GGA-PBEsol gives a neutral interstitial H atom in ordered Hg₀.₁₂₅Zn₀.₈₇₅S (#8) (32-atom cell) a computed widest gap near the Fermi level of 1.059 eV and a computed gap between filled and empty levels of 0.000 eV. r²SCAN predicts that Re substituting for Lu in M-type LuTaO4 (C2/c) (12.5% Re) has a computed widest gap near the Fermi level of 2.200 eV and a computed gap between filled and empty levels of 0.642 eV. HSE predicts that AlGa₂In₃N₆ (#146) has a computed widest gap near the Fermi level of 1.706 eV and a computed gap between filled and empty levels of 1.706 eV. r2SCANh predicts that S substituting for Se (3-fold site) in Sb₂SeTe₂ (#2) (1 in 6) has a computed widest gap near the Fermi level of 0.612 eV and a computed gap between filled and empty levels of 0.612 eV. Measurements on undoped Sb2SeTe2 (alloy, R-3m) find a band gap of 0.42 eV (98 K, FTIR). r²SCAN predicts that a neutral Se vacancy defect in KSe₄TaTl₂ (#121) (32-atom cell) has a computed widest gap near the Fermi level of 1.686 eV and a computed gap between filled and empty levels of 0.663 eV. DD-RSH-CAM gives Si substituting for Mo in 2H-molybdenum disulfide (#194) (1 in 8) a computed widest gap near the Fermi level of 0.687 eV. LMBJ predicts that a neutral Te-on-Se antisite defect (site 2 of 2) in KSe₄TeTl (#8) (28-atom cell) has a computed widest gap near the Fermi level of 1.031 eV and a computed gap between filled and empty levels of 1.031 eV. HSE gives As substituting for S in NaIrS2 (R-3m) (1 in 26) a computed widest gap near the Fermi level of 1.256 eV, a computed gap between filled and empty levels of 0.675 eV, a net spin moment of the cell of 1 μB and a largest spin moment on one atom of 0.198 μB. RS-DDH predicts that antiferrodistortive strontium titanate has a computed widest gap near the Fermi level of 3.569 eV and a computed gap between filled and empty levels of 3.569 eV. In experiments on it, the band gap is 3.22 eV (perovskite, single crystal, 8 K, photoluminescence). LDA gives HfK₂Li₂Se₄ (#12) a computed widest gap near the Fermi level of 0.945 eV and a computed gap between filled and empty levels of 0.945 eV. HSE predicts that Mg₃S₄Te₂Zn₃ (#156) has a computed widest gap near the Fermi level of 1.113 eV and a computed gap between filled and empty levels of 1.113 eV. evGW0@r2SCAN gives Te substituting for Se (site 2 of 2) in ordered ZnS₀.₂₅Se₀.₇₅ (#115) (1 in 12) a computed widest gap near the Fermi level of 2.602 eV and a computed gap between filled and empty levels of 2.602 eV.